formula	symmetry	system	measured	method	remark	result
LuYO$_{3}$	P3m1, #156	-	-	MACE-MPA-0 (machine-learned potential)	-	mean atomic volume 13.3 Å3/atom
Au3Ag3Sn2	Amm2	-	-	MACE-MPA-0 (machine-learned potential)	-	incompressibility 76 GPa
Sn$_{3}$Se$_{5}$Te	-	nanosheet, using the Mo$_{3}$Se$_{5}$Te cell parameters	-	vdW-DF-cx	doubtful	work function φ 5.47 eV
Sn4S5Se3	P3m1	-	SnS1.25Se0.75 (alloy, P-3m1): optical gap 1.71 eV (300 K, piezoreflectance)	B3LYP	-	calculated lowest direct bandgap 1.772 eV
wurtzite boron nitride	-	-	Knoop hardness 33.3 GPa (Knoop microhardness), longitudinal speed of sound 16000 m/s (wurtzite, orientational average, inelastic X-ray scattering), transverse speed of sound 11450 m/s (wurtzite, orientational average, inelastic X-ray scattering), Debye temperature 1460 K (w-BN (wurtzite)); BN (F-43m): Poisson's ratio 0.12 (single crystal, dense-aggregate value from single-crystal elastic constants)	PET-MAD-S 1.6 (machine-learned potential)	-	stiffness matrix element C44 317.2 GPa; isotropic Poisson ratio (VRH) 0.115; hardness (Vickers, empirical estimate) 56.92 GPa; v$_{L}$ (polycrystal) 15.74 km/s; polycrystalline shear wave velocity 10.38 km/s; Debye temperature derived from elastic moduli 1873 K
SnGe$_{3}$Te$_{4}$	Cm, #8	-	-	PET-OMAD-S (machine-learned potential)	-	formation energy from the elements -0.14 eV per atom
In$_{2}$SeS	P$\bar{6}$m2, #187	uniaxially strained by -1.5% along [11$\bar{2}$0]	-	HSE06 hybrid DFT	-	calculated lowest direct bandgap 1.225 eV
Sr$_{3}$AsSb	Pm$\bar{3}$m, #221	pressure: 1.5 GPa	-	GGA-PBEsol	doubtful: the gap is so narrow that the bands may be inverted	effective mass of electrons 0.03 m_e